First-principles data

compound & symmetry & functional & remark & result & experiment \\
\hline
GaAlN2 & R-3m & PBEsol & without LO-TO splitting & highest-frequency Γ mode without LO–TO splitting 683 cm^-1 & - \\
NiAl & P-6m2, hexagonal & PBE & - & volume per atom 12.6 Å3/atom & NiAl (Pm-3m): volume 11.96 Å³/atom (diffraction) \\
zinc-blende CdTe & F-43m & PBEsol & - & volume per atom 33.9 Å3/atom & volume 34.01 Å³/atom (diffraction) \\
RuIrNiAl3 & P4mm & PBEsol & without LO-TO splitting & highest-frequency Γ mode without LO–TO splitting 409 cm^-1 & - \\